ordered Mo₂As₂.₅P₀.₅ [Cm] by PET-OMat-S (machine-learned potential) -> isotropic shear modulus μ (Hill approximation) 77.31 GPa, isotropic Young's modulus in the Voigt–Reuss–Hill (VRH) scheme 191.7 GPa, largest normal-mode wavenumber at the simulation cell's Brillouin-zone center 350.2 cm^-1, mixing energy relative to Mo₂P₃ and Mo₂As₃ in the C2/m structure -3.438 meV/atom, Hill-averaged Poisson ratio 0.240, longitudinal wave speed cL in a polycrystal 5.438 km/s
In₄N₃P [Pm], C_N (site 2 of 3), 1 of 12 replaced by r²SCAN+D3(BJ)-ATM (remark: doubtful) -> total spin moment per cell 0.185 Bohr magnetons, highest spin moment of any atom 0.030 Bohr magnetons
La₄AuBr₅ [C2/m], (010) slab, 4.1 Å thick by HSEsol (remark: doubtful: the gap is so narrow that the bands may be crossed or inverted) -> computed energy gap 0.1 eV
Y₄Ag [I4/mmm], (101) slab, 10.4 Å thick by r2SCAN -> surface energy γ 1.2 J/m²
ScZrTiAl [P4/nmm], neutral Zr-on-Al antisite, 32-atom cell by HSE06 -> density of states within about 0.4 eV of the Fermi energy 0.774 states/eV per atom
BaAgAl₃ [I4mm], neutral Ag_Al (5-fold site), supercell size: 25 atoms, reference: pure elements by r2SCAN -> formation energy 0.0 eV
Ni₄Cu₃ [I4/mmm] by r2SCAN -> unit cell dimension a 2.482 Å, cell length c 24.74 Å, theoretical density 9.271 g/cm^3, average nearest-neighbor distance 2.448 Å, minimum distance between any two atoms 2.423 Å
pyrite-type PbO2 [Pa-3], (110) surface, 7.6 Å film by PBEsol -> CBM depth below vacuum 6.8 eV
RuCuAl₂ [Fm3̄m], (110) slab, 4.2 Å thick by r²SCAN+SOC (remark: doubtful: it includes the strain energy of another functional's geometry) -> surface energy γ 1.7 J/m²
ordered In₀.₇₅Ga₀.₂₅P [R3m], Sb_P (site 4 of 8), 1 of 24 replaced by LDA (remark: doubtful: it includes the strain energy of another functional's geometry) -> substitutional energy 0.7 eV
CoGe [Pnma], (001) slab, 6.0 Å thick by HSE06 -> computed energy gap 0.0 eV; vs lab value: bulk CoGe (P213): band gap = 0 eV (metallic, no gap)
Ge3SSeTe [Cm], neutral S-on-Se antisite, 24-atom cell, from the pure elements by r2SCAN (remark: doubtful: it includes the strain energy of another functional's geometry) -> formation energy -0.1 eV
NbRh₈ [I4/mmm], (110) slab, 11.4 Å thick by LDA -> density of states within about 0.2 eV of the Fermi energy 1.382 states/eV per atom
wolframite-type MgWO₄ [P2/c], Te_W, 1 of 4 replaced by r2SCAN -> unit cell dimension a 4.681 Å, lattice parameter b 5.662 Å, cell length c 4.957 Å, ⟨dNN⟩ (dopant site, 6-fold coordination) 1.938 Å, volume change per atom 0.035 %
SnS [Amm2], Al_Sn (4-fold site), x_Al = 4.17% by r²SCAN+rVV10 -> density of states within about 0.4 eV of the Fermi energy 0.115 states/eV per atom
SrFeB [P4/nmm], La_Sr, 1 of 8 replaced by PBEsol -> unit cell dimension a 3.672 Å, cell length c 8.644 Å, ⟨dNN⟩ (dopant site, 9-fold coordination) 2.934 Å, volume change per atom -1.198 %